{"compound": "Cu4CsS3", "space_group": "P4/mmm, no. 123", "method": "PBEsol", "density of states N(E) averaged over approximately E_F ± 0.2 eV [states/eV per atom]": 0.485}
{"compound": "Ge3Si7", "space_group": "R3m, no. 160", "system": "under biaxial strain of -1.6% in the (010) plane", "method": "PBEsol", "remark": "doubtful: the gap is so narrow that the bands may be crossed or inverted", "calculated energy gap [eV]": 0.05, "observed": "Si0.7Ge0.3 (alloy, amorphous): optical gap = 1.55 eV (film, hydrogenated (a-Si1-xGex:H), glow discharge)"}
{"compound": "Na2BaS2", "space_group": "P-3m1, no. 164", "method": "LDA", "m_e* [m_0]": 0.28}
{"compound": "hafnium titanate", "space_group": "Pmn2_1, no. 31", "system": "applied [001]–[010] shear of +3.38%", "method": "HSE06", "calculated energy gap [eV]": 5.03, "observed": "HfTiO4 (orthorhombic, Pbcn): optical gap = 3.42 eV (film, as deposited, indirect allowed transition, XPS Hf:Ti 0.48:0.52, optical absorption)"}
{"compound": "WSTe", "system": "two-dimensional crystal", "method": "HSE06", "calculated lowest direct band-gap energy E_dir [eV]": 0.523}
{"compound": "AgW2", "space_group": "Cmmm, no. 65", "method": "vdW-DF", "density of states N(E) averaged over approximately E_F ± 0.2 eV [states/eV per atom]": 0.468}
{"compound": "PtRh", "space_group": "R-3m, no. 166", "system": "applied [0001]–[11-20] shear of +2.25%", "method": "PET-OMat-S (machine-learned potential)", "energy difference ΔE with respect to the unstrained lattice [meV atom⁻¹]": 2.244, "shear stress component [GPa]": 2.157}
{"compound": "Ge3Si2", "space_group": "R-3m, no. 166", "system": "under biaxial strain of +2.4% in the (0001) plane, other dimensions fixed", "method": "PBEsol", "energy difference ΔE with respect to the unstrained lattice [meV atom⁻¹]": 14.42, "mean in-plane stress σ_∥ (positive = tensile) [GPa]": 4.332}
{"compound": "VHfO4", "space_group": "Cmmm, no. 65", "system": "+1.6% [100] uniaxial strain", "method": "PW91", "net magnetic moment μ [μB per atom]": 0.17}
{"compound": "TaHfC2", "space_group": "P2/m, no. 10", "system": "lattice parameters set to TiTaC2 values", "method": "LAK", "density of states N(E) averaged over approximately E_F ± 0.4 eV [states/eV per atom]": 0.213}
{"compound": "wurtzite gallium(III) nitride", "space_group": "P6_3mc, no. 186", "system": "under 9 GPa", "method": "PBE", "lattice constant a [angstrom]": 3.168, "c-axis lattice parameter [angstrom]": 5.162, "volumetric mass density [g cm⁻³]": 6.196, "mean nearest-neighbor separation [angstrom]": 1.937, "minimum first-shell distance around Ga [angstrom]": 1.937, "d_max from Ga to its first coordination shell [angstrom]": 1.944, "observed": "GaN (wurtzite, P63mc) at ambient pressure: a = 3.19, c = 5.19 Å (300 K), density = 6.1 g/cm³ (300 K)"}
{"compound": "rutile germanium oxide", "system": "under biaxial strain of +0.75% in the (001) plane", "method": "PBE", "(001) out-of-plane strain [%]": -0.440}
{"compound": "W3GeSi5", "space_group": "Imm2, no. 44", "system": "under biaxial strain of +1.6% in the (001) plane", "method": "PET-MAD-S 1.6 (machine-learned potential)", "energy difference ΔE with respect to the unstrained lattice [meV atom⁻¹]": 8.998, "mean in-plane stress σ_∥ (positive = tensile) [GPa]": 6.402}
{"compound": "SiGe2N4", "space_group": "P21/m", "system": "at 8 GPa", "method": "PBEsol", "mean atomic volume [Å3/atom]": 11.3}
{"compound": "wurtzite lithium bromide", "method": "PBE+D3", "remark": "without LO-TO splitting", "highest phonon wavenumber at q = 0 (without LO–TO splitting) [1/cm]": 358, "observed": "LiBr (Fm-3m): highest zone-centre phonon = 171 cm⁻¹ (film, 295 K, far-infrared transmission minimum)"}
{"compound": "Cd2SnCuSe4", "space_group": "C2/m, no. 12", "system": "under 12 GPa", "method": "PBEsol", "density of states N(E) averaged over approximately E_F ± 0.2 eV [states/eV per atom]": 0.288}
{"compound": "TiTaCu2", "space_group": "Pmm2", "method": "EAM (force field)", "remark": "doubtful: it relaxed to a cell whose proportions differ from the given one's by over 8%; without LO-TO splitting", "highest phonon wavenumber at q = 0 (without LO–TO splitting) [1/cm]": 265}
{"compound": "Mn2CaAs2O10", "space_group": "Fddd, no. 70", "method": "PBE+U", "net magnetic moment μ [μB per atom]": 0.40}
{"compound": "Ti2P4S", "space_group": "P-6m2, no. 187", "method": "PET-OMAD-S (machine-learned potential)", "formation energy [eV/atom]": -0.16}
{"compound": "InAs2AlN4", "space_group": "P-4m2", "method": "PBEsol", "density of states N(E) averaged over approximately E_F ± 0.2 eV [states/eV per atom]": 0.296}
{"compound": "Sc5GaN6", "space_group": "P-6m2", "method": "HSE06", "calculated lowest direct band-gap energy E_dir [eV]": 2.602}
{"compound": "Co12Nb3Ta", "space_group": "Pmm2, no. 25", "system": "-2.4% [010] uniaxial strain", "method": "PBE", "calculated energy gap [eV]": 0.00}
{"compound": "Ti2HfPb3O9", "space_group": "P4mm, no. 99", "method": "LDA+U", "m_e* [m_0]": 0.82}
{"compound": "zinc tin trioxide", "space_group": "R3c, no. 161", "method": "PBE0@PBE", "calculated energy gap [eV]": 3.46, "observed": "band gap = 3.4 eV"}